Simulation summary

A (0 0 1) slab of HfNb2O6 (#136) (17.9 Å thick) was studied in GGA-PBEsol, where its surface formation energy equals 1.11 J/m².
ordered Pt3Si1.5Ge0.5 (#12) was studied in GGA-PBE, where its average nearest-neighbor distance around Ge (CN = 7) equals 2.646 angstrom and its average nearest-neighbor distance around Si (CN = 7) equals 2.536 angstrom.
Within GGA-PBEsol, monoclinic KH2N (remark: doubtful: it includes the strain energy of another functional's geometry) is found to have a ΔH_f of -0.41 eV atom⁻¹. In experiments on it, the formation enthalpy is -28.3 kcal/mol, or -0.307 eV/atom (298 K).
Ge2SeTe (P21/m) was studied in rev-vdW-DF2, where its avg. interlayer spacing equals 11.70 angstrom.
A (11-20) slab of MnTe (#194) (8.4 Å thick) was studied in GGA-PBE (remark: not the ground state), where its surface formation energy equals 0.43 J/m².
In4Te2SeS (Cm) was studied in HSE06 hybrid DFT, where its theoretical band gap equals 0.74 eV.
Within GGA-PBEsol, NiSi (#59) is found to have a length of lattice vector a of 2.965 angstrom, a unit-cell parameter b of 3.263 angstrom and a unit cell dimension c of 4.677 angstrom. In experiments on it, a = 3.021 Å (synchrotron powder XRD, on the paper's own axes).
Within GGA-PBEsol, MgCdZn2Sn2O8 (C2/m) is found to have a volume of 12.0 A^3/atom.
Neutral Zn_S in ordered ZnS0.5Se0.5 (#115) (32-atom supercell, referenced to the pure elements) was studied in PET-OMat-S (machine-learned potential), where its formation energy equals 4.17 eV.
Within GGA-PBEsol, W_Ti in CoTi (#221) (1 of 16 replaced) (remark: doubtful) is found to have a density of states N(E) averaged over approximately E_F ± 0.4 eV of 1.084 states/eV per atom, a total spin moment m_s of the cell of 11.33 μB and a max. atomic spin moment m_s of 0.795 μB.
Within PET-OMat-S (machine-learned potential), a neutral Ta-on-Ge antisite in TaTi3Si3Ge (Pmm2) (32-atom cell, from the pure elements) is found to have a formation energy of 0.51 eV.
Ga5InN6 (#8) was studied in PBE+D3(BJ), where its theoretical band gap equals 1.13 eV.